At the HSEsol level, Bi3SbS6 in R3m shows a calculated Eg of 0.84 eV. At the DFT (PBE) level, TiMnFe4 in P-6m2 (remark: doubtful) shows an average volume per atom of 12.4 Å3/atom. At the r2SCAN meta-GGA level, orthorhombic PtSi in Pnma (-2.4% biaxial strain in the (001) plane) shows an average volume per atom of 14.7 Å3/atom. When unstrained PtSi (Pnma) is measured, the volume is 14.79 Å³/atom (diffraction). At the DFT (PBEsol) level, tetragonal perovskite BaTiO3 shows a lowest zone-center optical phonon frequency (negative if imaginary) of -118.6 1/cm, an average electronic part of the relative permittivity of 6.206, a n_avg (long-wavelength limit, mean over directions) of 2.491 and an extraordinary minus ordinary refractive index of -0.158. When it is measured, the electronic permittivity is 5.8 (square of refractive index), the refractive index is 2.49 (at 514 nm) and the size of the birefringence is 0.055 (tetragonal, single crystal, at 589 nm, 298 K). At the SevenNet-0 (machine-learned potential) level, KBiTi2O6 in Amm2 shows an E_f of -2.49 eV per atom. According to DFT (PBE), PbGeSi4N8 in Pm has a directional harmonic mean hole mass ⟨1/mh*⟩⁻¹ of 1.563 m_0, a shear modulus (VRH average) of 72.20 GPa, a polycrystalline Young's modulus (Hill) of 187.4 GPa, a polycrystalline Poisson's ratio ν (Hill average) of 0.298 and an isotropic aggregate VP of 7.125 km/s. At the r2SCAN meta-GGA level, Cs2AuMnF6 in Fm-3m shows a magnetization M of 0.40 μB/atom. According to DFT (PBEsol), cubic Na3Bi has a shear modulus (VRH average) of 10.07 GPa, a polycrystalline Young's modulus (Hill) of 25.94 GPa, an elastic tensor component C11 of 23.73 GPa, an elastic tensor component C12 of 18.60 GPa, an elastic tensor component C44 of 22.74 GPa and a polycrystalline Poisson's ratio ν (Hill average) of 0.287. According to PBE+D3(BJ), AlF3 in Pm-3m (remark: without LO-TO splitting) has a highest Γ-point phonon frequency of 645 1/cm. According to DFT-LDA, CdVO3 in Cmcm (started as Cmcm) has an average volume per atom of 15.7 Å3/atom. Experiment gives CdVO3 (Pnma) a volume of 13.39 Å³/atom (diffraction). According to PET-OMat-S (machine-learned potential), ZrSn3S8 in R-3m (+1.6% uniaxial strain along [0001], other dimensions held) has a lowest zone-center optical phonon frequency (negative if imaginary) of 28.87 1/cm. According to rev-vdW-DF2, W3MoSe8 in Pmm2 has an average volume per atom of 20.6 Å3/atom.